compound  space group  case  functional  calculated Eg [eV]  observed
β-cristobalite SiO2  I-42d, No. 122  +3% strain along [100], no Poisson relaxation  HSE06  7.41  unstrained SiO2 (quartz, P3121): band gap = 9.0 eV (approximate)
Sr3NBi  Pm-3m, No. 221  -  PBEsol  0.17  band gap = 0.89 eV (powder, diffuse reflectance)
Cu2Ir  C2/m, No. 12  -  WC  0.00  -
MgHgO2  R-3m  at 16 GPa  GW (G0W0@PBE)  2.44  -
FrOsF6  R-3m  +1% biaxial strain in the (10-10) plane  r2SCAN  2.16  -
Rh4Ni  C2/m  -  AM05  0.00  -
MoLi3O3F3  R3, No. 146  -  DD-r2SCANH  7.57  -
YTeBr  Pmmn  -  evGW0@PBEsol  2.47  -
CuPtAl2  Pmmm  on the lattice of IrPtAl2  HSE06  0.00  -
In2B3P5  Imm2, No. 44  -  LDA  0.00  -
Cu2RbFrTe2  C2/m, No. 12  -  HSEsol  1.25  -
Mo4NbSi  Amm2, No. 38  uniaxial strain ∥ [001]: -1%  PBEsol  0.00  -
Zr3S5Te  P3m1, No. 156  uniaxial strain ∥ [11-20]: +3%  MN12-SX  0.00  -
Al7GaN8  Cmmm, No. 65  -  DD-RSH-CAM  5.65  -
K2Ti2O5  C2/m  -  r2SCAN-L  3.40  -
HgMg3S3Te  Pmm2, No. 25  -  M08-HX  3.65  -
Ga3B2Sb5  Imm2, No. 44  -  r2SCAN+rVV10  0.27  -
HfNi2Ga  Immm  -  HSE06  0.00  -
scheelite-type MoSrO4  -  -  r2SCANh  4.97  -
Sn3TiC4  P3m1, No. 156  -  HISS  1.72  -
Ag2SiS3  Cmc2_1, No. 36  -  HSE06  2.43  -
CdBeO2  I-42d, No. 122  +2% strain along [100], no Poisson relaxation  HSE06  2.82  -
TiSc2Se4  Cmmm, No. 65  -  r2SCAN  0.00  -
Nb2BaO6  Pbam, No. 55  -  r2SCAN  3.08  Nb2BaO6 (C2221): band gap = 3.84 eV (powder, diffuse reflectance)